Simulation summary

r²SCAN+rVV10 run on BiMnO5 (No. 15) finished: atomic volume = 14.2 A^3/atom
r2SCAN run on WMn11P23N (No. 1) finished: atomic volume = 13.5 A^3/atom
r²SCAN+rVV10 run on Li4TaCu3P4 (No. 215) finished: atomic volume = 15.3 A^3/atom
r²SCAN+rVV10 run on InGaSe3 (No. 159) finished: atomic volume = 26.2 A^3/atom
HSE06 run on Zn15Hf16RuO48 (No. 1) finished: atomic volume = 11.7 A^3/atom
r²SCAN+rVV10 run on Li3Zn4GaAl2Si10S10 (No. 12) finished: atomic volume = 19.8 A^3/atom
r2SCAN run on copper strontium tin selenide (SrCu2SnSe4) (No. 40) finished: atomic volume = 25.1 A^3/atom
r2SCAN run on Ti5HgB8 (P-6m2) finished: atomic volume = 10.0 A^3/atom
r²SCAN+rVV10 run on CuBe2InTe4 (No. 82) finished: atomic volume = 25.8 A^3/atom
r2SCAN run on half-Heusler MgCuBi (No. 216) finished: atomic volume = 21.4 A^3/atom
r2SCAN run on SbB4As3O16 (No. 81) finished: atomic volume = 11.8 A^3/atom
r2SCAN run on Sc12Hg6B18O (No. 157), spin-restricted finished: atomic volume = 12.9 A^3/atom
r²SCAN+rVV10 run on Ga2Ge2AsTe (No. 164) finished: atomic volume = 25.2 A^3/atom
r²SCAN+rVV10 run on Rh2Ge3Te3 (R-3) finished: atomic volume = 22.5 A^3/atom
r²SCAN+rVV10 run on Cs3Li2Te2 (No. 139) finished: atomic volume = 42.1 A^3/atom
r2SCAN run on β-molybdenum monoboride finished: atomic volume = 10.3 A^3/atom [experiment: MoB (I41/amd): volume 10.23 Å³/atom (diffraction)]